Computed values

| Compound | Space group | Case | Theory | Remark | Volume [Å³/atom] | experiment |
|---|---|---|---|---|---|---|
| Pt2Y2SiTe | R3m | - | DFT-LDA | - | 22 | - |
| BSb | F-43m | - | SevenNet-0 (machine-learned potential) | - | 18 | - |
| ordered CdSe0.75S0.25 | Pm-3m | +2% biaxial strain in the (001) plane | PET-OMAD-S (machine-learned potential) | - | 22 | - |
| silver subfluoride (Ag2F) | - | - | PBE+D3+SOC | - | 15 | volume 14.56 Å³/atom (diffraction) |
| V2NbHfO8 | C2/m | - | MACE-MPA-0 (machine-learned potential) | - | 12 | - |
| TiZr2HfN4 | P2/m | +3.6% biaxial strain in the (001) plane | PET-OMAD-S (machine-learned potential) | - | 12 | - |
| ordered W0.5Mo0.5 | Cmmm | +2% biaxial strain in the (001) plane | DFT (PBEsol) | - | 16 | - |
| CoAs6Te2 | P-62m | - | DFT (PBEsol) | - | 21 | - |
| B2 RuHf | Pm-3m | - | PW91 | - | 17 | volume 16.90 Å³/atom (diffraction) |
| HfTi2O5 | Cm | -1.2% biaxial strain in the (001) plane | r2SCAN meta-GGA | - | 12 | - |
| CSi5 | P31m | - | DFT (PBE) | - | 17 | - |
| IrRu3O8 | C2/m | +0.75% biaxial strain in the (001) plane | DFT (PBEsol) | - | 10 | - |
| ordered Sn0.25Ge0.625Si0.125 | Pm | +3% uniaxial strain along [100] | GFN1-xTB (tight binding) | - | 26 | - |
| Ni4CoSi10 | I4/m | - | DFT (PBEsol) | - | 13 | - |
| Zn2CdMgO4 | P3m1 | -1% uniaxial strain along [1-100] | CHGNet 0.3.0 (machine-learned potential) | - | 13 | - |
| BiAuO2 | P4mm | - | PBE+D3(BJ) | - | 15 | - |
| Al2InP3 | P3m1 | - | DFT (PBE) | - | 23 | - |
| Te | Cmmm | - | DFT-LDA | - | 31 | Te (P3121): volume 34.00 Å³/atom (diffraction) |
| Mg3Cd4HgSe8 | Pm | -2% biaxial strain in the (010) plane | DFT-LDA | - | 26 | - |
| ordered Ta0.5Nb0.5P | Imm2 | +3% biaxial strain in the (100) plane | WC | - | 16 | - |
| ordered Ga0.875Al0.125Sb | Pmm2 | -1.6% biaxial strain in the (001) plane | PET-MAD-S 1.6 (machine-learned potential) | - | 29 | - |
| Pt3Nb2SSe9 | P3m1 | - | PBE+D3(BJ) | - | 21 | - |
| ordered Ga0.25Al0.75N | P-4m2 | -1.2% biaxial strain in the (110) plane | CHGNet 0.3.0 (machine-learned potential) | - | 11 | - |
| CaCO3 | Pnma | +0.8% biaxial strain in the (001) plane | r2SCAN meta-GGA | - | 13 | unstrained CaCO3 (Pnma): volume 11.36 Å³/atom (diffraction) |
| Bi3SbTe6 | Pm | - | PBE+D3(BJ) | - | 33 | - |
| AlB2PAs2 | P3m1 | - | r2SCAN meta-GGA | - | 16 | - |
| AlGaYN3 | Imm2 | - | DFT (PBE) | - | 11 | - |
| GeSiCSn | Pmm2 | - | SevenNet-0 (machine-learned potential) | doubtful: it relaxed to a cell whose proportions differ from the given one's by over 8% | 18 | - |
| rock-salt TiN | Fm-3m | - | rev-vdW-DF2 | - | 9 | volume 9.49 Å³/atom (diffraction) |
| TiBaO3 | Amm2 | -2.4% biaxial strain in the (100) plane | SevenNet-l3i5 (machine-learned potential) | - | 13 | unstrained TiBaO3 (Amm2): volume 12.87 Å³/atom (diffraction) |
| InCaNH2 | P-6m2 | at 1 GPa | rev-vdW-DF2 | - | 19 | - |
| LaCuZn | Imm2 | - | PET-OMat-S (machine-learned potential) | - | 21 | - |